DFT results

TiO (space group P-6m2), (11-20) surface, 8.4 Å film by LDA (remark: doubtful: it includes the strain energy of another functional's geometry) -> E_surf 2.8 J/m2
wurtzite-derived GeMgN₂(100) surface, 5.6 Å film by PBE -> average nearest-neighbour interatomic distance 1.838 angstrom, geometric slab thickness excluding atomic radii 3.797 angstrom, closest atom–atom distance 1.777 angstrom
Al₂InN₄Y (space group P3m1, trigonal), neutral In vacancy (V_In), 32-atom cell by B3LYP -> calculated energy of the lowest unoccupied state relative to the highest occupied state 1.371 eV, net spin magnetic moment per cell 3 μ_B, maximum atom-resolved spin moment 0.553 μ_B
Fe (space group Fm3̄m, cubic) by LDA (remark: doubtful) -> density of states within about 0.2 eV of the Fermi energy 1.573 states/eV per atom, mean Fermi velocity ⟨vF⟩ 3.877 10⁵ m/s
IrO₄Ru (space group Cmmm, orthorhombic) by PBEsol -> density of states within about 0.4 eV of the Fermi energy 0.493 states/eV per atom
MgZnO2 (space group R-3m) by GLLB-SC -> calculated lowest direct bandgap 5.198 eV [lab value: MgZnO2 (alloy, P63mc): band gap 4.5 eV (film)]
GeSiSn(010) surface (space group Cm, monoclinic), 6.3 Å film, hydrogen-capped by PET-MAD-S 1.6 (machine-learned potential) -> surface energy γ relative to the bulk crystal and gas-phase H₂ 0.385 J/m2
InLiO₂(112̄0) surface (space group R3̄m, rhombohedral), 7.9 Å film by LDA -> E_vac − E_VBM 5.7 eV
WZ AsIn(101̄0) surface, 11.3 Å film by PBE -> E_vac − E_VBM 4.9 eV [lab value: AsIn (F-43m): ionisation energy 5.3 eV (photoemission threshold)]
N₄Nb₃Ta (space group C2, monoclinic) by r2SCAN -> mixing enthalpy with respect to I41md NbN and I41md TaN -2.657 meV/atom
SnO2 (space group P3221), (0001) surface, 12.8 Å film by PBE -> calculated lowest direct bandgap 1.478 eV [lab value: bulk SnO2 (P42/mnm): band gap 3.6 eV (bulk)]
karrooite (MgO₅Ti₂) (space group Cmcm, orthorhombic), (010) face, 9.8 Å film by SevenNet-l3i5 (machine-learned potential) -> E_surf 1.1 J/m2